Calculated properties

Calculations on α-Sn [Fd-3m] (+1.5% shear strain between [001] and [110]) with GFN1-xTB (tight binding) yield a strain-induced change in total energy of 0.689 meV/atom and a σ_shear of 0.429 GPa.
Calculations on RbMgAs [P4/nmm] with PBEsol+D3(BJ) yield an E_f of -0.77 eV/atom.
With HSE12, we obtain for alpha-nitrogen [Pa-3] (at 2 GPa) (remark: doubtful: the result may owe much to the strain of another method's geometry) a computed band gap of 9.76 eV. Experiment gives N2 (Pa-3) an optical gap of 8.5 eV (film, 6 K, VUV absorption).
With vdW-DF-C09, we obtain for TiPt2Si6 [P-3m1] (remark: doubtful: it includes the strain energy of another functional's geometry) an E_f of -0.33 eV/atom.
With MACE-MPA-0 (machine-learned potential), we obtain for CaNi2AlGa [I-4m2] a G_VRH of 33.10 GPa, an E_VRH of 86.69 GPa, a c11 of 108.5 GPa, a c12 of 45.59 GPa, a c13 of 65.88 GPa and a c33 of 119.4 GPa.
Calculations on P2Te3 [C2/m] with vdW-DF2 (remark: without LO-TO splitting) yield a maximum zone-center phonon frequency (no LO-TO splitting) of 247 cm^-1.
Calculations on ordered PtGeTe0.5Se0.5 [P2_1] with PBEsol yield a volume per atom of 19.3 Å³ per atom.
With ωB97X, we obtain for ordered Cs0.5Rb0.5LiTe [P4mm] a volume per atom of 34.6 Å³ per atom.
Calculations on MnFe14Si [Cmmm] with PBEsol yield a computed band gap of 0.00 eV.
Calculations on Sc3AsSeS [Imm2] (ε_biax = -1.5% in the (001) plane) with r2SCAN yield a cell length a of 3.748 Å, a lattice parameter b of 5.300 Å, a lattice constant c of 11.57 Å, a theoretical density of 4.636 g cm⁻³, a ⟨d_NN⟩ of 2.632 Å and a shortest Sc nearest-neighbour distance of 2.604 Å.
Calculations on C6H8N2O2 [P2_1/c] (at 0.5 GPa) with rVV10 yield a volume per atom of 8.2 Å³ per atom. When C6H8N2O2 (P21/c) at ambient pressure is measured, the volume is 9.31 Å³/atom (293 K, diffraction).
Calculations on Mn2Ni4PtPd [Pmmm] (ε_biax = +0.75% in the (001) plane) with HISS yield an electronic DOS in a window of about ±0.2 eV centered on the Fermi energy of 0.213 states/eV per atom, a spin polarization ratio near the Fermi energy of -25.68 % and a highest spin moment of any atom of 4.454 μB.